Simulation summary

Experiment gives unstrained Nb2O5 (U3O8 type) a band gap of 3.3 eV. We ran HSE06 hybrid DFT on N-Nb2O5 (C2/m) (-3.6% biaxial strain in the (001) plane, other dimensions held) and found that its calculated energy band gap is 3.44 eV.
We ran HSE06 hybrid DFT on the Hf-Mo compound Hf5Mo2 (I4/mmm) (on the lattice of Ti5Mo2) and found that its calculated energy band gap is 0.00 eV.
We ran r2SCAN-L on the Ir-Al compound IrAl2 (Fm-3m) and found that its calculated energy band gap is 0.00 eV.
When the Au-Ag-Cd compound Au4Ag2Cd3 (C2/m) (-2.4% biaxial strain in the (010) plane, other dimensions held) is calculated with HSE12s, the calculated energy band gap is 0.00 eV.
We ran rVV10 on C16H12N2O8PtS4 (P-1) (at 4 GPa) (remark: doubtful: the cell isn't fully relaxed) and found that its calculated energy band gap is 0.89 eV.
We ran HSE06 hybrid DFT on the Ni-Cu-Al compound Ni3CuAl2 (P3m1) (+2.4% biaxial strain in the (11-20) plane) and found that its calculated energy band gap is 0.00 eV.
Experimentally, unstrained SrIn2O4 (orthorhombic, Pnma) has a band gap of 3.67 eV (powder, diffuse reflectance). When strontium indate (R-3m) (on the lattice of SrBi2O4) is calculated with rev-vdW-DF2, the calculated energy band gap is 0.54 eV.
When the Pd-Sn compound PdSn4 (Ccce) (+3% uniaxial strain along [100]) is calculated with r2SCAN meta-GGA, the calculated energy band gap is 0.00 eV.
When Ag2CuPO4 (P1) (+1.6% uniaxial strain along [001], other dimensions held) is calculated with ωB97X, the calculated energy band gap is 6.81 eV.
When Sn4SSe2Te (R3m) is calculated with HSE06 hybrid DFT, the calculated energy band gap is 0.32 eV.
We ran r2SCAN meta-GGA on Cd6Zn4Se2TeS7 (Pm) and found that its calculated energy band gap is 0.59 eV.
When In3Al2PSb4 (C2) (+3% biaxial strain in the (001) plane, other dimensions held) is calculated with evGW@r2SCAN, the calculated energy band gap is 0.72 eV.
We ran DSH on YGeNO2 (I212121) and found that its calculated energy band gap is 2.68 eV.
In the lab, BeS (F-43m) shows a band gap of 5.5 eV. When beryllium sulphide (P42/mnm) is calculated with rVV10, the calculated energy band gap is 3.28 eV.
We ran DD-RSH-CAM on Ba2BiBr (R-3m) (on the lattice of Ba2BiI) and found that its calculated energy band gap is 1.76 eV.
When TaNb5C3Se6 (Cm) is calculated with HSE03, the calculated energy band gap is 0.00 eV.